Calculated properties

[HSE06 hybrid DFT] monoclinic SnSi7Ge8 [C2], P_Ge (site 2 of 4), 1 in 24: theoretical largest energy gap near the Fermi level = 0.835 eV, theoretical occupied-unoccupied gap = 0.000 eV
[DD-r2SCANH] chalcopyrite-type zinc silicon phosphide, Hf_Zn, 1 in 8 (remark: doubtful: a hybrid seldom loses a moment, so this one has probably kept a false state from its start): theoretical largest energy gap near the Fermi level = 1.398 eV, theoretical occupied-unoccupied gap = 0.000 eV, cell spin magnetic moment = 0.000 Bohr magnetons, maximum site-projected spin moment = 0.000 Bohr magnetons [observed: undoped ZnSiP2 (chalcopyrite, I-42d): band gap = 2.05 eV (single crystal, 298 K, approximate value)]
[HSE06 hybrid DFT] trigonal zinc oxide [P3m1], Ag_Zn (site 6 of 6), 5.56% Ag: theoretical largest energy gap near the Fermi level = 1.382 eV, theoretical occupied-unoccupied gap = 0.203 eV, cell spin magnetic moment = 1 Bohr magnetons, maximum site-projected spin moment = 0.383 Bohr magnetons [observed: undoped ZnO (hexagonal): band gap = 3.2 eV (300 K, direct)]
[r2SCAN meta-GGA] beta-B3Si, Be_B (site 1 of 4), 1 in 48: theoretical largest energy gap near the Fermi level = 0.947 eV, theoretical occupied-unoccupied gap = 0.000 eV [observed: undoped B3Si (Imma): band gap = 2.0 eV (diffuse reflectance)]
[GGA-PBEsol] MgGa2Se2Te2 [C2]: theoretical largest energy gap near the Fermi level = 1.436 eV, theoretical occupied-unoccupied gap = 1.436 eV
[revTPSS] monoclinic Al6AsSb5 [C2]: theoretical largest energy gap near the Fermi level = 1.140 eV, theoretical occupied-unoccupied gap = 1.140 eV
[HSE06 hybrid DFT] orthorhombic Ga2SSe2 [Imm2], neutral V_Ga, 45-atom cell (remark: doubtful): theoretical largest energy gap near the Fermi level = 1.073 eV
[HSEsol+SOC] rhombohedral MoWSe4 [R3m], neutral V_Se (site 3 of 4), 24-atom cell: theoretical largest energy gap near the Fermi level = 0.530 eV, theoretical occupied-unoccupied gap = 0.530 eV [observed: Mo0.5W0.5Se2 (monolayer, P63/mmc): optical gap = 1.65 eV (monolayer, 12 K, photoluminescence)]
[HSE06 hybrid DFT] tetragonal VCs2F4 [I4/mmm], O_F (next to 1 V), 1 in 20 (remark: not the ground state; doubtful): theoretical largest energy gap near the Fermi level = 2.514 eV
[HSE06 hybrid DFT] cubic SnGeSi14 [F-43m]: theoretical largest energy gap near the Fermi level = 0.774 eV, theoretical occupied-unoccupied gap = 0.774 eV
[PBE0] rhombohedral Sb4Te3 [R-3m] (remark: doubtful): theoretical largest energy gap near the Fermi level = 0.288 eV, theoretical occupied-unoccupied gap = 0.288 eV
[DSH] rhombohedral TaSr3NaO6 [R-3c], neutral Ta_Na, 44-atom cell: theoretical largest energy gap near the Fermi level = 3.672 eV, theoretical occupied-unoccupied gap = 2.353 eV, cell spin magnetic moment = 2 Bohr magnetons, maximum site-projected spin moment = 0.841 Bohr magnetons